| compound | symmetry | case | theory | remark | result | expt. |
|---|---|---|---|---|---|---|
| Nb3B2 | P4/mbm | (100) surface, 9.3 Å film | DFT-PBE | - | surface energy γ 3.1 J/m2 | - |
| InTe | P63/mmc | sheet, 2 layers | PBE+D3(BJ) | - | avg. NN distance r_NN 2.825 Å; thickness excluding van der Waals radii 14.41 Å; average layer-to-layer distance 8.802 Å | - |
| germanium(II) selenide | Pnma, orthorhombic | neutral Ge-site vacancy (V_Ge), +2% biaxial (100) strain, 32-atom supercell, Se-rich conditions | rVV10 | - | energy of formation 1.2 eV | - |
| Sc₂AlN₃ | P3̄m1, trigonal | neutral Al-site vacancy (V_Al), 24-site supercell | DFT-r2SCAN | doubtful: the moment doesn't fit the electron count, so bands are partly filled on this k-mesh | net spin magnetic moment per cell 1.959 μB; largest local spin magnetic moment μ_spin 0.223 μB | - |
| CaZnO2 | P3m1 | neutral Zn interstitial, 36-atom cell, from the pure elements | DFT-PBEsol | - | energy of formation 0.5 eV | - |
| GeSi2 | C2/m | Sn substituting for Si (site 3 of 4), 1 in 16 | DFT-PBE | - | calculated max. energy gap near E_F 0.516 eV; calculated energy gap between occupied and unoccupied states 0.516 eV | - |
| germanium(IV) selenide | - | neutral Se antisite on the Ge site (Se_Ge) in a sheet, Ge-rich limit, 36-atom supercell | SevenNet-l3i5 (machine-learned potential) | - | energy of formation 1.6 eV | - |
| cubic palladium disulfide | - | - | DFT-PBEsol | - | density of electronic states g(E) within roughly 0.4 eV on either side of the Fermi level 0.552 states/eV per atom | - |
| (110)-oriented β-carborundum surface | - | 9.3 Å slab, dangling bonds saturated with H | PBE+D3 | - | calculated band gap E_g 2.0 eV | bulk SiC (3C, F-43m): band gap 2.3 eV (indirect) |
| (112̄0)-oriented silver indium disulfide surface | P3m1, trigonal | 6.1 Å thick film | DFT (LDA) | - | EA 4.9 eV | - |
| wurtzite GaAs | P63mc | (10-10) surface, 14.1 Å film | HSE06@PBE | - | calculated band gap E_g 1.2 eV | bulk GaAs (zincblende, F-43m): band gap 1.43 eV |
| Li₂AgSn | Fm3̄m, cubic | neutral Ag-site vacancy (V_Ag), 32-site supercell | DFT-r2SCAN | - | average outward displacement of the defect's nearest neighbors -0.041 Å; maximum host-atom displacement 0.077 Å | - |
| Sn₂CSi₅ | Cm, monoclinic | - | DFT-PBEsol | - | calculated band gap E_g 0.0 eV | - |
| MgZn₃ | P6₃/mmc, hexagonal | - | PW91 | - | density of electronic states g(E) within roughly 0.4 eV on either side of the Fermi level 0.270 states/eV per atom | - |
| (001)-oriented rock-salt aluminium nitride surface | - | 4.0 Å thick film | HSE06+D3(BJ) | - | calculated smallest direct gap 4.129 eV | AlN (F-43m): smallest direct gap 5.93 eV (film, spectroscopic ellipsometry) |
| B1 yttrium monoantimonide | - | - | MACE-MPA-0 (machine-learned potential) | - | Hill shear modulus 35.31 GPa; Hill-averaged Young's modulus 88.09 GPa; elastic stiffness constant C11 138.0 GPa; elastic stiffness constant C12 18.18 GPa; elastic stiffness constant C44 24.41 GPa; isotropic Poisson ratio (VRH) 0.247 | - |